| crystal | symmetry | system | method | remark | result | lab value |
|---|---|---|---|---|---|---|
| WTaS2Se2 | P3m1, trigonal | - | LDA+SOC | - | D(E) averaged from about 0.2 eV below to about 0.2 eV above EF 0.409 states/eV per atom | - |
| HfZrTi2O8 | C222 | -0.8% uniaxial strain along [001] | PBEsol | - | atomic volume 13 A^3/atom | - |
| δ1-molybdenum mononitride | - | +1% [1-100] uniaxial strain | r2SCAN | - | D(E) averaged from about 0.2 eV below to about 0.2 eV above EF 0.539 states/eV per atom; avg. Fermi velocity vF 6.352 10⁵ m/s; strain energy per atom 1.619 meV/atom; axial stress under uniaxial loading (tensile positive) 5.295 GPa | - |
| Cd4La | I4/mmm, tetragonal | - | PET-OMAD-S (machine-learned potential) | - | atomic volume 25 A^3/atom | - |
| In2SnTe4 | I-4m2, tetragonal | - | HSEsol | - | calculated bandgap 0.0 eV | - |
| Al2Li3 | R-3m, rhombohedral | ε_biax = +3% in the (0001) plane, all other strains zero | PET-MAD-S 1.6 (machine-learned potential) | - | strain energy per atom 10.97 meV/atom; ⟨σ∥⟩ (tension positive) 3.365 GPa | - |
| TiHf3S8 | - | two-dimensional crystal, strained +1% along both in-plane axes | HSE06+D3(BJ) | - | ionization energy 6.8 eV | - |
| diamond-cubic germanium | Fd-3m, cubic | - | r2SCAN | - | density ρ 5.279 g cm⁻³; mean nearest-neighbour (NN) spacing 2.457 Å; lattice parameter a 5.675 Å; ⟨dNN⟩ (Ge site, 4-fold coordination) 2.457 Å | density 5.323 g/cm³ (cubic, 298 K), a = 5.66 Å (298 K) |
| ReWS4 | P-6m2, hexagonal | P = 1 GPa | HSE06 | - | largest on-site spin moment 0.782 Bohr magnetons | - |
| ScTlS2 | P63/mmc, hexagonal | ε_biax = +2% in the (0001) plane, all other strains zero | GW (G0W0 from PBEsol) | - | calculated smallest direct gap 2.938 eV | - |
| half-Heusler NiScSb | - | - | MACE-MPA-0 (machine-learned potential) | - | atomic volume 19 A^3/atom | - |
| rhenium trioxide | P6322, hexagonal | +1.5% isotropic strain within the (0001) plane | PBEsol | - | atomic volume 12 A^3/atom | unstrained ReO3 (Pm-3m): volume 13.02 Å³/atom (diffraction) |
| Ti2ZnMgO6 | C2/c, monoclinic | - | PBEsol | without LO-TO splitting | top zone-centre optical mode 837 cm-1 | - |
| Zr3Ni3Sb4 | I-43d | at 7.5 GPa | PBEsol | - | atomic volume 17 A^3/atom | Zr3Ni3Sb4 (I-43d) at ambient pressure: volume 18.60 Å³/atom (295 K, diffraction) |
| Pd3CuSn4 | P-3m1 | - | PBE | - | lowest ω_opt(Γ) (< 0 if imaginary) 62.29 cm-1 | - |
| HfMg2SiO6 | R3, rhombohedral | - | SevenNet-0 (machine-learned potential) | - | modulus of rigidity (Hill average) 82.17 GPa; E_VRH 209.4 GPa; c11 323.0 GPa; c12 138.9 GPa; c13 73.31 GPa; c33 221.1 GPa | - |
| Hf2InC | P63/mmc | on the lattice of Nb2InC | revPBE | - | D(E) averaged from about 0.2 eV below to about 0.2 eV above EF 0.260 states/eV per atom | - |
| Sn2Si5Ge7 | Imm2, orthorhombic | Imm2-ordered, unlike-pair fraction 48% | GFN1-xTB (tight binding) | - | E_rel (reference: Imm2 ordering, 29% unlike pairs) -17.77 meV/atom | - |
| wurtzite SiGe | - | - | PBE0 | - | calculated bandgap 1.8 eV | Si0.5Ge0.5 (alloy, amorphous): optical gap 1.43 eV (film, hydrogenated a-Si,Ge:H, about 50 at.% Ge, magnetron sputtered, Tauc plot) |
| hexagonal vanadium diboride | - | +0.8% [1-100] uniaxial strain | PBE | - | D(E) averaged from about 0.2 eV below to about 0.2 eV above EF 0.412 states/eV per atom; avg. Fermi velocity vF 4.815 10⁵ m/s; strain energy per atom 0.963 meV/atom; axial stress under uniaxial loading (tensile positive) 4.937 GPa | - |
| AlSc2N3 | C2/c, monoclinic | - | HSE06 | doubtful: it includes the strain energy of another functional's geometry | energy relative to the ordered Immm structure 2.166 meV/atom | - |
| RbNa2NiO3 | Pmmn | - | r2SCAN | - | net magnetization 0.0 μB per atom | - |
| ZnMg3O4 | Imm2, orthorhombic | +2% [100] uniaxial strain, lateral dimensions fixed | PBE | - | electron effective mass 0.30 mₑ | - |
| NbRb3O8 | I-42m, tetragonal | - | PBE | - | heat of formation -1.4 eV per atom | - |
| ScNbH2 | Pmmm | - | MACE-MPA-0 (machine-learned potential) | - | heat of formation -0.3 eV per atom | - |
| V3S4Se2 | P-3m1, trigonal | - | PBE+D3(BJ) | - | atomic volume 17 A^3/atom | - |
| PdPt3Co4 | Pmmm, orthorhombic | - | revTPSS | - | D(E) averaged from about 0.2 eV below to about 0.2 eV above EF 0.941 states/eV per atom; spin polarization around the Fermi energy -61.26 %; largest on-site spin moment 1.905 Bohr magnetons | - |
| GaIn2B3Sb6 | P3m1 | - | PET-MAD-S 1.6 (machine-learned potential) | - | heat of formation 0.3 eV per atom | - |
| LaSi6 | P4/nbm, tetragonal | in the LaAl6 lattice | PBEsol | - | D(E) averaged from about 0.4 eV below to about 0.4 eV above EF 0.518 states/eV per atom | - |
| Ca2OTe | R-3m, rhombohedral | - | HSE06@PBE | - | calculated bandgap 1.3 eV | - |
| GaVO4 | Cmmm | at 15 GPa | PBEsol | - | lattice parameter a 6.173 Å; cell length b 6.363 Å; lattice constant c 2.818 Å; density ρ 5.539 g cm⁻³; mean nearest-neighbour (NN) spacing 1.843 Å; shortest O–X distance (X in the first shell) 1.813 Å | - |
| CsCl-type ruthenium aluminide | - | - | PBEsol | - | bulk modulus B0 220 GPa | bulk modulus 208 GPa (polycrystal, experimental column of Table 8) |